At the r²SCAN+U level, calcium neptunate (CaNpO4) [C2/m] shows a bulk modulus B0 of 135 GPa. At the r²SCAN+U level, copper(II) metasilicate (CuSiO3) [Pmma] shows a bulk modulus B0 of 50 GPa. At the r²SCAN+rVV10 level, InCs3As2 [Pbca] (temperature: 300) shows a phonon thermal conductivity κph in the direction where it is highest, from the Boltzmann equation with r2SCAN at 300 K of 0.25 W/(m·K), a direction-averaged phonon thermal conductivity of the isotopically pure crystal at 300 K from the Boltzmann transport equation with r2SCAN of 0.24 W/(m·K), a τ_4ph⁻¹/τ_tot⁻¹ for heat-carrying modes (r2SCAN-BTE, T = 300 K) of 14.0 %, a phonon MFP at 50% of cumulative κL at 300 K from the Boltzmann transport equation with r2SCAN of 8.6 nm, a lattice contribution to the thermal conductivity along a at 300 K (Boltzmann transport, r2SCAN functional) of 0.22 W/(m·K) and a κ_lat,b (300 K, BTE, r2SCAN) of 0.25 W/(m·K). At the r2SCAN meta-GGA level, Rh3V [Pm-3m] shows a V/N of 13.4 Å³ per atom. Measurements on it find a volume of 13.66 Å³/atom (diffraction). According to r2SCAN meta-GGA, Au2MgGeTe4 [I-42m] has a V/N of 31.4 Å³ per atom. According to r2SCAN meta-GGA, ordered CuGa0.4Al0.6O2 [R-3m] (remark: without LO-TO splitting) has a top zone-centre optical mode of 855 cm⁻¹. At the r2SCAN meta-GGA level, a (100)-oriented surface of Au3Nd3As4 [I-43d] (remark: perhaps lowered by a distortion) shows an E_surf of 0.98 J m-2. At the r2SCAN meta-GGA level, a (10-10)-oriented surface of trifluoramine (NF3) [P63mc] shows an E_surf of 0.02 J m-2. At the DFT (PBEsol) level, Na3C6S [Immm] shows a computed band-gap energy of 0.00 eV. According to r²SCAN+rVV10, SnYLiTe3 [Imm2] has a V/N of 30.0 Å³ per atom. According to DFT (PBEsol), La5Ge3N [P4/ncc] has a bulk modulus B0 of 51 GPa. At the r2SCAN meta-GGA level, Y5Ge2Te2 [Cmce] shows a width of the photon-energy interval showing hyperbolic behaviour of 0.00 eV, a chroma C* of 4, a color coordinate L* of 68, an a* of -4, a colour coordinate b* of 1 and a smallest principal plasma frequency ħω_p of 1.94 eV.